We ran r²SCAN+rVV10 on orthorhombic AgF7Ru (Imma) and found that its largest atom-resolved magnetic moment is 1.55 Bohr magnetons, its volume magnetization μ0M is 0.00 T and its ferromagnetic stabilization energy relative to the lowest competing magnetic order is -79 meV per magnetic atom. When orthorhombic AlGe2Sc3Ti2 (Cmcm) is calculated with PBE, the largest atom-resolved magnetic moment is 0.35 Bohr magnetons, the volume magnetization μ0M is 0.09 T, the Fermi-level spin polarization magnitude is 0.0 % and the ferromagnetic stabilization energy relative to the lowest competing magnetic order is 1 meV per magnetic atom. When triclinic Li2MnO4Sc (P-1) is calculated with r2SCAN, the largest atom-resolved magnetic moment is 3.28 Bohr magnetons, the volume magnetization μ0M is 0.00 T and the ferromagnetic stabilization energy relative to the lowest competing magnetic order is -11 meV per magnetic atom. When CoMn3S4 (Pm) is calculated with r2SCAN, the largest atom-resolved magnetic moment is 4.12 Bohr magnetons, the volume magnetization μ0M is 0.14 T and the ferromagnetic stabilization energy relative to the lowest competing magnetic order is -195 meV per magnetic atom. We ran r²SCAN+U+rVV10 on Cr2TaO6 (C2/m) and found that its largest atom-resolved magnetic moment is 2.17 Bohr magnetons, its volume magnetization μ0M is 0.00 T and its ferromagnetic stabilization energy relative to the lowest competing magnetic order is -2 meV per magnetic atom. When CeTlPb (P63/mmc) is calculated with PBE, the largest atom-resolved magnetic moment is 1.17 Bohr magnetons, the volume magnetization μ0M is 0.00 T, the Fermi-level spin polarization magnitude is 0.0 % and the ferromagnetic stabilization energy relative to the lowest competing magnetic order is -3 meV per magnetic atom. We ran r2SCAN on SrCuF5 (C2/c) and found that its largest atom-resolved magnetic moment is 1.19 Bohr magnetons, its volume magnetization μ0M is 0.00 T and its ferromagnetic stabilization energy relative to the lowest competing magnetic order is -109.8 meV per magnetic atom. When Sr2GdRuO6 (P21/c) is calculated with r2SCAN, the largest atom-resolved magnetic moment is 6.82 Bohr magnetons, the volume magnetization μ0M is 0.00 T and the ferromagnetic stabilization energy relative to the lowest competing magnetic order is -35 meV per magnetic atom. We ran r²SCAN+U on orthorhombic CuF7V (Imma) and found that its largest atom-resolved magnetic moment is 0.76 Bohr magnetons, its volume magnetization μ0M is 0.00 T and its ferromagnetic stabilization energy relative to the lowest competing magnetic order is -28.7 meV per magnetic atom. When orthorhombic CaCoIn2 (Cmcm) is calculated with r2SCAN, the largest atom-resolved magnetic moment is 1.61 Bohr magnetons, the volume magnetization μ0M is 0.00 T, the Fermi-level spin polarization magnitude is 0.0 % and the ferromagnetic stabilization energy relative to the lowest competing magnetic order is -14 meV per magnetic atom. When RbEuTa2O7 (P4/mmm) is calculated with r2SCAN, the largest atom-resolved magnetic moment is 6.23 Bohr magnetons, the volume magnetization μ0M is 0.42 T and the Fermi-level spin polarization magnitude is 100 %. When ThMn4As4 (P2/m) is calculated with r2SCAN, the largest atom-resolved magnetic moment is 4.04 Bohr magnetons, the volume magnetization μ0M is 0.00 T and the ferromagnetic stabilization energy relative to the lowest competing magnetic order is -264 meV per magnetic atom. We ran r²SCAN+U on tetragonal Cs2FeNiO4 (I-4) and found that its largest atom-resolved magnetic moment is 3.61 Bohr magnetons, its volume magnetization μ0M is 0.16 T and its ferromagnetic stabilization energy relative to the lowest competing magnetic order is -423.3 meV per magnetic atom. When Cr2F5 (C2/c) is measured, the ordered moment is 2.66 μB (for Cr, 2 K, neutron powder diffraction). When triclinic Cr2F5 (P-1) is calculated with r2SCAN, the largest atom-resolved magnetic moment is 2.81 Bohr magnetons, the volume magnetization μ0M is 0.00 T and the ferromagnetic stabilization energy relative to the lowest competing magnetic order is -182 meV per magnetic atom. When hexagonal Cr2O7Tl6 (P-6) is calculated with r2SCAN, the largest atom-resolved magnetic moment is 1.76 Bohr magnetons, the volume magnetization μ0M is 0.15 T, the Fermi-level spin polarization magnitude is 100 % and the ferromagnetic stabilization energy relative to the lowest competing magnetic order is 2 meV per magnetic atom. When CsFeGeO4 (P63) is calculated with r²SCAN+U, the largest atom-resolved magnetic moment is 3.80 Bohr magnetons, the volume magnetization μ0M is 0.00 T and the ferromagnetic stabilization energy relative to the lowest competing magnetic order is -14 meV per magnetic atom.